Task: estimate the r²SCAN result for HfPdGa (Pnma).
Answer: volume 17.1 Å³ per atom
In the lab, HfPdGa (P-62c) shows a volume of 16.99 Å³/atom (293 K, diffraction).

Task: estimate the r²SCAN+rVV10 result for Sc₂OTe₂ (I4/mmm).
Answer: volume 25.3 Å³ per atom

Task: estimate the r²SCAN result for Ba₇BrClF₁₂ (P6̄).
Answer: volume 19.7 Å³ per atom

Task: estimate the GGA-PBE result for Li3IrO4 (P2/c).
Answer: volume 9.3 Å³ per atom

Q: What does r²SCAN+rVV10 give for CdAg₂RaSb₂ (P2₁/m)?
A: The volume is 27.9 Å³ per atom.

Q: What does r²SCAN give for ZnSO4 (P3121) (no spin)?
A: The volume is 13.1 Å³ per atom.
Experimentally, ZnSO4 (Pnma) has a volume of 11.55 Å³/atom (diffraction).

Q: What does GGA-PBE give for Fe₂O₂(OH)Cl·H₂O (P2₁)?
A: The volume is 14.3 Å³ per atom.

Task: estimate the r²SCAN+rVV10 result for Al₂CoFeMn₄ (P4̄m2).
Answer: volume 12.7 Å³ per atom

Q: What does r²SCAN+U give for MgV2O6 (I4/mmm)?
A: The volume is 27.6 Å³ per atom.
In experiments on MgV2O6 (C2/m), the volume is 11.28 Å³/atom (diffraction).

Task: estimate the r²SCAN result for Nb2VOs3 (P63/mmc).
Answer: volume 15.6 Å³ per atom

Q: What does r²SCAN give for SmMg3Tl2 (C2/m)?
A: The volume is 24.4 Å³ per atom.

Q: What does r²SCAN+D4 give for H₄P₂O₃ (C2)?
A: The volume is 11.7 Å³ per atom.

Q: What does r²SCAN+rVV10 give for TcAl₄ZnSe₈ (P4̄)?
A: The volume is 24.5 Å³ per atom.

Q: What does r²SCAN+rVV10 give for copper zinc silicon sulfide (Pmn2₁)?
A: The volume is 17.7 Å³ per atom.
As measured, it has a volume of 18.26 Å³/atom (296 K, diffraction).

Q: What does r²SCAN+D4 give for CH₃SCl₃ (P1̄)?
A: The volume is 16.8 Å³ per atom.

Task: estimate the r²SCAN+rVV10 result for ScTlP₂S₇ (C2).
Answer: volume 24.0 Å³ per atom